First-principles data

| compound | symmetry | case | method | remark | result | experimental value |
|---|---|---|---|---|---|---|
| rhombohedral BaTiO3 | R3m | -3% uniaxial strain along [0001] | revPBE | doubtful: the result may have an error that comes from the set-up or the analysis | me* 1.30 m₀ | BaTiO3 (P4mm): electron mass 6.5 m_e (n-type) |
| AlGaO₆Sc₂ | #187 | -1.6% strain applied along the [0001] axis | HSE | - | calculated bandgap energy 5.09 eV | - |
| Sb2SSeTe | - | sheet, +3% biaxial strain in its plane | r2SCAN+D3(BJ) | - | total energy per atom referenced to zero strain 13.68 meV per atom; mean normal membrane stress (tension positive) 2.630 N/m | - |
| Ge3Si7 | Cm | - | optB86b-vdW | doubtful: it includes the strain energy of another functional's geometry | formation enthalpy 0.02 eV atom⁻¹ | - |
| ordered Zr₀.₅Ti₀.₅O₂ | #115 | - | GGA-PBEsol | doubtful: it includes the strain energy of another functional's geometry | formation enthalpy -3.22 eV atom⁻¹ | ZrTiO4 (Pbcn): formation enthalpy -2024.1 kJ/mol (298 K) |
| Al₂As₄ScY | #166 | - | PET-OMAD-S (machine-learned potential) | - | elastic tensor component C44 48.04 GPa | - |
| Cr₄GeS₈ | #216 | - | GGA-PBE | doubtful: the run may have ended in a false, metastable or unconverged electronic or spin state | crystal density 4.226 g/cc; average nearest-neighbor distance 2.237 Å; a 9.451 Å; Cr-site bond length averaged over the 9 nearest neighbours 2.470 Å | - |
| brucite H₂MgO₂ | - | - | r2SCAN+rVV10 | - | elastic tensor component C13 17.99 GPa; elastic tensor component C33 86.46 GPa; elastic tensor component C44 34.12 GPa; Poisson's ratio (Voigt–Reuss–Hill average) 0.200 | C13 12 GPa (brucite, trigonal, single crystal, 300 K, Brillouin scattering), C33 46.3 GPa (brucite, trigonal, single crystal, 300 K, Brillouin scattering), C44 21.7 GPa (brucite, trigonal, single crystal, 300 K, Brillouin scattering) |
| Ge3Si5 | Cm | +1.5% uniaxial strain along [100] | GGA-PBEsol | - | largest Si–ligand distance in the first coordination shell 2.422 Å; avg. transverse strain εT -0.265 % | - |
| Sb₂Se₂Te | - | 2D sheet, uniaxial ΔL/L0 = +0.75% along the in-plane direction orthogonal to a shortest lattice vector | r²SCAN | - | average nearest-neighbor distance 2.878 Å; out-of-plane distance between the outermost atoms 7.115 Å; minimum first-shell distance around Sb 2.809 Å; largest Sb–ligand distance in the first coordination shell 3.160 Å; in-plane transverse strain -0.236 % | - |
| Na₄O₄Sn | #2 | +1% strain applied along the [001] axis | GGA-PBE | - | largest O–ligand distance in the first coordination shell 2.009 Å; avg. transverse strain εT -0.295 % | - |
| GeS₈Si₂Sn | #44 | - | GGA-PBE | - | formation enthalpy -0.13 eV atom⁻¹ | - |
| Zn2GeSiN4 | Pc | +3% biaxial strain in the (010) plane | revPBE+D3(BJ) | doubtful | hole eff. mass (directional harmonic avg.) 0.683 m₀ | - |
| S₂Sn | #227 | -1.6% strain applied along the [111] axis | PET-OMat-S+D3(BJ) (machine-learned potential) | - | total energy per atom referenced to zero strain 1.618 meV per atom; uniaxial tensile stress (negative in compression) -1.402 GPa | - |
| MoSSe | - | 2D sheet | rSCAN | doubtful | workfunction 4.57 eV | - |
| CdCsKSe₂ | #115 | - | MACE-MPA-0 (machine-learned potential) | without LO-TO splitting | highest phonon wavenumber at q = 0 (without LO–TO splitting) 127 cm^-1 | - |
| Se₄TaW | #12 | - | TPSS | doubtful | mean density of states in a window of roughly ±0.4 eV centred on EF 0.444 states/eV per atom | - |
| CsI | #194 | P = 1 GPa | GGA-PBE | - | incompressibility 13 GPa | CsI (CsCl structure, Pm-3m) at ambient pressure: bulk modulus 11.89 GPa (ultrasonic) |
| Co₃Cu | #187 | strained +1.12% in shear between [11̄00] and [0001] | GGA-PBE | doubtful | τ_shear 0.760 GPa | - |
| ordered Hf₀.₄Zr₀.₆N | #166 | - | r²SCAN | - | volume per atom 11.9 Å3/atom | - |
| Cu₇InO₄ | #12 | biaxial ε∥ = +0.75%, (001) plane | HSE03 | - | calculated bandgap energy 0.95 eV | - |
| Ag₂LaLi | #123 | +0.8% strain applied along the [110] axis | GGA-PBE | - | volume per atom 23.9 Å3/atom | - |
| GaIn₂P₃ | #156 | - | GGA-PBE | - | calculated bandgap energy 0.60 eV | - |
| ordered MoSe₀.₇₅S₁.₂₅ | #8 | - | DFT-LDA | - | hole eff. mass (directional harmonic avg.) 0.824 m₀ | - |